Q: What does r2SCAN meta-GGA give for Fe4CsAs2 [R-3m, no. 166]?
A: The calculated band gap is 0.00 eV.

Task: estimate the r2SCAN, against HSE06's band edges result for substitutional phosphorus on the selenium site in ordered Mg0.5Zn0.5Se0.5S0.5 [P3m1, no. 156].
Answer: defect's acceptor level, above the valence-band top 0.99 eV and defect's deepest level, from the nearer band edge 0.99 eV

Task: estimate the r2SCAN meta-GGA result for ilmenite-type MnMgO3.
Answer: largest atomic moment 2.50 μB, magnetisation 0.00 T and lead of parallel spins over the best other order -2 meV per magnetic atom
In experiments on it, the ordered moment is 2.527 μB (for Mn, 3 K, powder neutron diffraction).

Task: estimate the DD-RSH-CAM result for delafossite InAgO2 [R-3m, no. 166].
Answer: calculated band gap by DD-RSH-CAM 2.43 eV
When InAgO2 (R-3m) is measured, the band gap is 2.0 eV.

Task: estimate the r2SCAN+rVV10 result for Ba3SiS5 [Pnma].
Answer: shear modulus 25 GPa and Young's modulus 63 GPa

Q: What does r2SCAN meta-GGA give for Pt2SrAs2 [P21/c, no. 14]?
A: The bulk modulus is 104 GPa.

Q: What does r2SCAN+D4 give for the (60-1) surface of Sb2OSe2 [C2/m]?
A: The surface energy is 0.28 J/m2.

Task: estimate the PBE0 result for ZrGeO4 [I41/a].
Answer: calculated band gap 6.59 eV